[HSEsol] GdAgSi (P-62m), (10-10) surface, 12.1 Å film: magnetic moment = 2.34 μB/atom
[PBEsol] NbFe4B2, thin film exposing the (100) face, roughly 8 angstroms thick, using the ordered phase's crystallographic axes, outermost iron atoms replaced by cobalt: magnetic moment = 0.28 μB/atom
[r2SCAN+rVV10] Mn2ZrGe2(100) (I4/mmm), t_film = 7.5 Å: magnetic moment = 1.50 μB/atom
[PBEsol] Co4PdNi2 (Cm): magnetic moment = 1.18 μB/atom
[PBEsol+SOC] FePt5Zn4(110) (P4/mmm), t_film = 4.0 Å: magnetic moment = 0.35 μB/atom
[r²SCAN] double perovskite Sr2FeMoO6 (I4/m): magnetic moment = 0.40 μB/atom [observed: saturation moment per atom 0.34 μB (tetragonal double perovskite, ceramic, SQUID magnetometry)]
[vdW-DF2] Hf2Mn3Fe(10-10) (P63/mmc), t_film = 4.2 Å: magnetic moment = 1.71 μB/atom
[PBEsol] MoFeRhNi (I-4m2), (100) surface, 7.3 Å film: magnetic moment = 0.51 μB/atom